At the DFT-PBEsol level, rhombohedral InGa₄PAs₄ [R3m] (-0.75% biaxial strain in the (0001) plane) (remark: without LO-TO splitting) shows a highest zone-center phonon frequency of 355 cm-1.
At the PET-MAD-S 1.6+D3(BJ) (machine-learned potential) level, SrCa2NSb [P4/mmm] (remark: without LO-TO splitting) shows a highest zone-center phonon frequency of 324 cm-1.
At the GFN1-xTB (tight binding) level, trigonal Al₆P₅As [P3m1] (remark: without LO-TO splitting) shows a highest zone-center phonon frequency of 430 cm-1.
According to r²SCAN+D3(BJ), Ti3S2Se4 [P3m1] (-0.5% biaxial strain in the (0001) plane) (remark: without LO-TO splitting) has a highest zone-center phonon frequency of 370 cm-1.
According to PET-OMAD-S (machine-learned potential), Ba2CaWO6 [I4/m] (remark: without LO-TO splitting) has a highest zone-center phonon frequency of 805 cm-1. When it is measured, the highest zone-centre phonon is 834 cm⁻¹ (powder, Raman).
According to DFT-HSE06, tetragonal InAl₄N₃As₂ [I4̄m2] (remark: without LO-TO splitting) has a highest zone-center phonon frequency of 635 cm-1.
According to DFT-PBEsol, orthorhombic Cu₂GeS₃ [Cmc2₁] (remark: without LO-TO splitting) has a highest zone-center phonon frequency of 396 cm-1.
At the PET-MAD-S 1.6 (machine-learned potential) level, cubic RaTiO₃ [Pm3̄m] (remark: without LO-TO splitting) shows a highest zone-center phonon frequency of 414 cm-1.
According to DFT-PBEsol, trigonal SiC [P3m1] (+3% uniaxial strain along [11-20], other dimensions held) (remark: without LO-TO splitting) has a highest zone-center phonon frequency of 903 cm-1. Experimentally, unstrained SiC (3-layer polytype, F-43m) has a highest zone-centre phonon of 795 cm⁻¹ (Raman).
According to DFT-PBEsol, Cs2SCl4IBr [I4mm] (remark: without LO-TO splitting) has a highest zone-center phonon frequency of 326 cm-1.
At the DFT-PBEsol level, Mg4LaZn3 [P4/mmm] (remark: without LO-TO splitting) shows a highest zone-center phonon frequency of 263 cm-1.
At the DFT-PBEsol level, tetragonal Ti₂NiB₂ [P4/mbm] (remark: without LO-TO splitting) shows a highest zone-center phonon frequency of 703 cm-1.
According to DFT-r2SCAN, tetragonal RuAl₂ [I4/mmm] (remark: without LO-TO splitting) has a highest zone-center phonon frequency of 457 cm-1.
According to DFT-PBEsol, cubic IrCd₂ [Fm3̄m] (remark: without LO-TO splitting) has a highest zone-center phonon frequency of 148 cm-1.
At the DFT-PBEsol level, RbTl2InBr4 [P2/m] (remark: without LO-TO splitting) shows a highest zone-center phonon frequency of 98 cm-1.
At the DFT-r2SCAN level, Sc5Al3N8 [Pmmm] (remark: without LO-TO splitting) shows a highest zone-center phonon frequency of 768 cm-1.